First-principles data

| formula | symmetry | case | theory | remark | result | experiment |
|---|---|---|---|---|---|---|
| KCrS2 | R-3m | - | SCAN | - | max. atomic spin moment m$_s$ 3.027 μB | ordered moment 3.04 μB (for Cr, by neutron scattering) |
| NbSSe | P-3m1, trigonal | 2D sheet, 4 layers | optB88-vdW | - | density of electronic states g(E) within roughly 0.2 eV on either side of the Fermi level 0.887 states/eV per atom | - |
| CdK$_4$P$_2$ | R-3m, rhombohedral | neutral K vacancy defect (10-fold site), 28-atom cell | DFT (r2SCAN) | - | cell spin magnetic moment 0.999 μB; max. atomic spin moment m$_s$ 0.074 μB | - |
| AuGe$_2$InN$_4$ | I-4, tetragonal | Mg substituting for In, 1 in 4 | DFT-PBEsol | - | a-axis lattice constant 4.830 Å; lattice parameter c 8.771 Å; average distance from the dopant site to its 4 nearest neighbors 2.153 Å; relative change in volume per atom -0.614 % | - |
| Cs$_2$CuF$_6$ | Fm-3m, cubic | Rb substituting for Cs, 12.5% Rb | DFT (LDA) | - | cell spin magnetic moment 0.000 μB; max. atomic spin moment m$_s$ 0.000 μB | - |
| Cd$_5$Sn | R32, rhombohedral | neutral Cd vacancy defect (next to 9 Cd and 3 Sn), 24-atom cell, Sn-rich | MACE-MPA-0 (machine-learned potential) | - | formation energy 0.14 eV | - |
| Au$_3$CoCu$_2$Sn$_6$ (10-10) | P-3m1, trigonal | 7.2 Å film | DFT-PBEsol | - | surface energy σ 0.88 J/m² | - |
| NbWS2Te2 | P-6m2 | Ga substituting for W, 1 in 4 | SevenNet-0 (machine-learned potential) | doubtful: it includes the strain energy of another functional's geometry | substitutional energy 0.73 eV | - |
| B$_2$CrMo | I4$_1$md, tetragonal | - | DFT-PBE | - | volume per atom 9.4 A^3/atom | - |
| Al$_2$As$_5$Ga$_4$N | Pm, monoclinic | neutral As-on-Ga antisite defect (site 1 of 4), 24-atom cell | DFT (r2SCAN) | - | average outward relaxation of the first-neighbor shell around the defect 0.089 Å; max. displacement of host atoms 0.236 Å | - |
| ThCr2Si2-type As$_2$BaRu$_2$ | I4/mmm, tetragonal | Ge substituting for As, 1 in 10 | PET-OMAD-S (machine-learned potential) | - | substitutional energy 0.53 eV | - |
| PbSnO2 | Pmma | sheet, 1 layer | rev-vdW-DF2 | - | calculated minimum vertical band gap 2.552 eV | - |
| CdPb$_2$S$_2$Se (10-10) | P-3m1, trigonal | 10.7 Å film | DFT-PBEsol | - | IP 4.97 eV | - |
| Cd2PCl | - | (11-20) film, about 9 Å thick (on the ordered crystal's own axes), with Bi for the outermost P | HSE06@PBE | - | IP 5.13 eV | - |
| rhombohedral MoS$_2$ | - | 2D sheet, 1 layer | DFT (r2SCAN) | - | electron affinity (EA) 4.21 eV | MoS2 (P63/mmc): electron affinity 4 eV |
| Ba2ZrSnO6 | Fm-3m | Al substituting for Sn, 1 in 4 | HSE03 | doubtful: the moment doesn't fit the electron count, so bands are partly filled on this k-mesh | calculated widest DOS gap near the Fermi level E$_F$ 5.361 eV; calculated ε(lowest unoccupied) − ε(highest occupied) 0.000 eV; cell spin magnetic moment 0.500 μB; max. atomic spin moment m$_s$ 0.061 μB | undoped BaZr0.5Sn0.5O3 (alloy, Pm-3m): band gap 4.2 eV (UV-vis diffuse reflectance at room temperature) |